| Compound | Space group | Case | Functional | Computed minimum direct band gap [eV] | experiment |
|---|---|---|---|---|---|
| SrMgNi4O8 | I-4m2 | spins alternating (100) planes | PBEsol+U | 1.494 | - |
| GaS | R-3m | - | GW (G₀W₀@PBE) | 2.609 | GaS (3-layer polytype, R-3m): band gap 2.55 eV (film, room-temperature photoluminescence) |
| In3Se2S | - | free-standing 2D crystal, +1.5% biaxial strain in its plane | optB86b-vdW | 1.388 | - |
| thortveitite-type indium disilicate | - | - | RPBE | 3.117 | - |
| cubic perovskite cesium thallium trichloride | Fm-3m | -3% uniaxial strain along [111] | PBEsol+D3 | 1.118 | - |
| CsAu | Pm-3m | -2.25% uniaxial strain along [111], other dimensions held | DFT (PBEsol) | 0.989 | - |
| GaAl2As3 | I-4m2 | +2% biaxial strain in the (001) plane | DFT (PBE) | 0.817 | - |
| cubic barium titanate | - | +5.4% shear strain between [001] and [110] | r2SCAN meta-GGA | 2.022 | unstrained BaTiO3 (Pm-3m): band gap 3.41 eV (thermal gap from high-temperature equilibrium conductivity (above 600 C), conductivity minimum vs PO2) |